Computed values

At the GGA-PBEsol level, a neutral C vacancy defect (site 3 of 4) in TiSi<sub>3</sub>C<sub>4</sub> (space group P3m1) (32-atom host supercell) shows a mean outward NN displacement Δr around the defect of 0.055 Å and a maximum change in position of a host atom of 0.084 Å. At the PBE0@PBE level, BaHfS3 (space group P3m1) shows a calculated minimum direct band gap of 3.289 eV. At the rev-vdW-DF2 level, a freestanding sheet of ReMo<sub>2</sub>S<sub>3</sub>Se<sub>3</sub> (space group Cm) (1L) (remark: doubtful) shows a workfunction of 4.3 eV. At the GGA-PBE level, KRb3Hg2O4 (space group Amm2) shows an E<sub>f</sub> of -1.0 eV/atom. At the MACE-MPA-0 (machine-learned potential) level, a neutral N vacancy defect in lithium magnesium nitride (space group Pnma) (24 atoms per supercell, pure elements as reference) shows an E<sub>f</sub> of 3.3 eV. At the GGA-PBEsol level, O-site P (next to 1 Pd) in PdBa<sub>2</sub>O<sub>3</sub> (space group Immm) (substituted fraction x = 1/15) (remark: doubtful) shows a substitutional energy of 4.7 eV. According to LDA, a neutral Cs vacancy defect in RbCs (space group P4/mmm) (32-atom simulation cell, Cs-rich chemical potentials) (remark: doubtful: it includes the strain energy of another functional's geometry) has an E<sub>f</sub> of 0.5 eV. According to r2SCAN+rVV10, a (001) slab of B11 AgZr (space group P4/nmm) (19.6 Å thick film) has a surface energy per unit area of 2.7 J/m2. According to r²SCAN, a neutral Se interstitial in In2TeSe (space group P4/mmm) (32-atom cell) has a DOS within ~0.4 eV of E<sub>F</sub> of 0.377 states/eV per atom. Measurements on InN (P63mc) find an electron affinity of 5.8 eV (approximate value). At the HSE level, the (110) surface of InN (space group F-43m) (14.1 Å film) shows an electron affinity of 4.9 eV. Experiment gives Te (P3121) a work function of 4.7 eV (contact potential). At the rSCAN level, the (10-11) surface of trigonal Te (space group P3121) (18.9 Å film) (remark: doubtful: the cells may differ in a second way, such as a distortion that only some of them made, so their differences needn't come from the stated change) shows a workfunction of 4.9 eV. According to LDA, GeSnSiN<sub>4</sub> (space group Cm) (remark: doubtful: it includes the strain energy of another functional's geometry) has a GeSi<sub>2</sub>N<sub>4</sub>–GeSn<sub>2</sub>N<sub>4</sub> mixing energy (R3m endmembers as reference) of 60.05 meV/atom. According to GGA-PBE, a neutral O vacancy defect (4-fold site) in monoclinic hafnia (space group P2<sub>1</sub>/c) (24-atom simulation cell, O-rich chemical potentials) has an E<sub>f</sub> of 6.3 eV. At the RPBE level, Si-site Ga (site 3 of 3) in Si<sub>5</sub>CGe<sub>4</sub> (space group I-4m2) (with 20% gallium) (remark: doubtful) shows a DOS within ~0.4 eV of E<sub>F</sub> of 0.171 states/eV per atom. At the GGA-PBEsol level, La substituting for Sr in cubic SrTiO3 (space group Pm-3m) (14.3% La) (remark: doubtful) shows a net spin magnetisation per cell of 0.157 μ_B and a largest atomic spin magnetic moment of 0.021 μ_B. At the GGA-PBE level, the (100) surface of HfTiGeSi3 (space group C2) (4.3 Å film) (remark: doubtful: it includes the strain energy of another functional's geometry) shows a surface energy per unit area of 1.5 J/m2. At the GLLB-SC level, SnGeSeTe (space group Pmc2<sub>1</sub>) (remark: doubtful) shows an electron effective mass of 0.20 m0. At the PET-OMat-S (machine-learned potential) level, Si-site Al (4-fold site) in Sn<sub>2</sub>GeSi<sub>3</sub>N<sub>8</sub> (space group Imm2) (substituted fraction x = 1/6) shows a substitutional energy of -0.1 eV. At the PBEsol+D3(BJ) level, NaBiS2 (space group I41/amd) (remark: doubtful: it includes the strain energy of another functional's geometry) shows an E<sub>f</sub> of -0.9 eV/atom. At the PBE+D3(BJ) level, S-site Se (next to 3 Hf) in Hf<sub>2</sub>NbS<sub>2</sub>Te<sub>4</sub> (space group P3m1) (substituted fraction x = 1/8) shows a substitutional energy of 0.5 eV. Experimentally, ZnSe (F-43m) has a band gap of 2.67 eV (300 K, direct). According to HSE, zinc-blende ZnSe (space group F-43m) has a calculated minimum direct band gap of 2.706 eV. According to GGA-PBEsol, the (11-20) surface of InGa4As4Sb (space group R3m) (8.3 Å film) has a calculated E<sub>g</sub> of 0.8 eV. In the lab, Ca3SnO (Pm-3m) shows a volume of 22.59 Å³/atom (diffraction). At the GGA-PBE level, antiperovskite Ca3SnO (space group Pm-3m) shows an average volume per atom of 23 Å^3/atom. At the PET-OMat-S (machine-learned potential) level, a (010) slab of Ti<sub>2</sub>ZrHf<sub>2</sub>N<sub>5</sub> (space group Imm2) (4.4 Å thick film) shows a surface energy per unit area of 1.1 J/m2.